1. Zr2Nb4C3N3 in P3m1, in the unit cell of Ta2Nb4C3N3: PBE mean nearest-neighbour distance 2.200 angstrom, mean Zr-site bond distance (CN = 6) 2.264 angstrom
2. Hg2GeSe4 in C2: PET-OMAD-S (machine-learned potential) average volume per atom 26.0 Å³/atom [measured: Hg2GeSe4 (I-4): volume 25.87 Å³/atom (150 K, diffraction)]
3. HgZnSe2 in P3m1: LAK (remark: doubtful: it includes the strain energy of another functional's geometry) formation enthalpy -0.42 eV per atom
4. AgZn2GaO4 in P2/m, at a pressure of 4 GPa: HSE06@PBE theoretical E_g^dir 2.618 eV
5. NaLaO2 in R-3m: PET-OMat-S (machine-learned potential) average volume per atom 16.5 Å³/atom
6. Pt3Fe in C2/m: PBEsol (remark: not the ground state) mean Pt-site bond distance (CN = 12) 2.730 angstrom
7. Sc2AlN3 in C2/m: PBE average volume per atom 10.6 Å³/atom
8. PbAsO3 in Fm-3m, at 4 GPa: PBEsol average volume per atom 12.1 Å³/atom
9. 2H-SiC, (10-10) biaxial strain, ε = +0.8%: PBE+D3 hole effective mass (harmonic mean over directions) 0.680 m0, strain-induced change in total energy 2.205 meV atom⁻¹, average in-plane normal stress (+ tensile, − compressive) 4.273 GPa [measured: unstrained SiC (4H, P63mc): hole mass 1 m_e (300 K)]
10. Ga6P5As in Cm: optB88-vdW hole effective mass (harmonic mean over directions) 0.178 m0
11. AlIn3N4 in Pmm2: LDA average volume per atom 14.8 Å³/atom
12. rock salt PbTe, uniaxial strain ε = -1% along [001]: optB88-vdW strain-induced change in total energy 1.174 meV atom⁻¹, σ_uniaxial (tensile > 0) -1.046 GPa
13. rock salt SnTe: PBEsol average volume per atom 31.1 Å³/atom [measured: volume 31.55 Å³/atom (diffraction)]
14. Ga2OTeI2 in Pmm2: rev-vdW-DF2 density of states within about 0.2 eV of the Fermi energy 0.149 states/eV per atom
15. cubic perovskite SrHfO3, at a pressure of 3 GPa: HSE06 theoretical E_g^dir 5.795 eV [measured: SrHfO3 (Pnma): band gap 6.1 eV (film, spectroscopic ellipsometry)]
16. CeCu3GaAl in P2/m: PET-OMat-S (machine-learned potential) bulk elastic modulus 95 GPa
17. GdPt4In in F-43m, +1.5% biaxial strain parallel to (001), zero out-of-plane strain: rSCAN density of states within about 0.2 eV of the Fermi energy 0.520 states/eV per atom, DOS spin polarization near E_F 6.12 %, largest single-site spin moment (m_max) 6.786 μ_B
18. WMo3S7Se in P3m1: vdW-DF-C09 (remark: doubtful) electron effective mass 0.65 m0
19. PdPb2 in I4/mcm, (001) biaxial strain, ε = +1%: r²SCAN+rVV10 density of states within about 0.2 eV of the Fermi energy 0.470 states/eV per atom, strain-induced change in total energy 1.817 meV atom⁻¹, average in-plane normal stress (+ tensile, − compressive) 1.213 GPa
20. ZrWC2 in P-6m2, +1% biaxial strain in the (0001) plane: PBE density of states within about 0.2 eV of the Fermi energy 0.653 states/eV per atom, mean Fermi velocity ⟨v_F⟩ 2.960 10⁵ m/s, strain-induced change in total energy 4.291 meV atom⁻¹, average in-plane normal stress (+ tensile, − compressive) 5.774 GPa
21. Li3Ag3Cl5Br in P3m1: LDA theoretical energy band gap 1.52 eV
22. SnGePb14 in Amm2: r2SCAN theoretical energy band gap 0.00 eV
23. ScCoTe in P-43m: PBE (remark: doubtful: it includes the strain energy of another functional's geometry) relative energy vs. F-43m ordering 502.9 meV atom⁻¹
24. rock salt CaTe in Fm-3m: PET-MAD-S 1.6 (machine-learned potential) average volume per atom 32.6 Å³/atom [measured: volume 31.93 Å³/atom (diffraction)]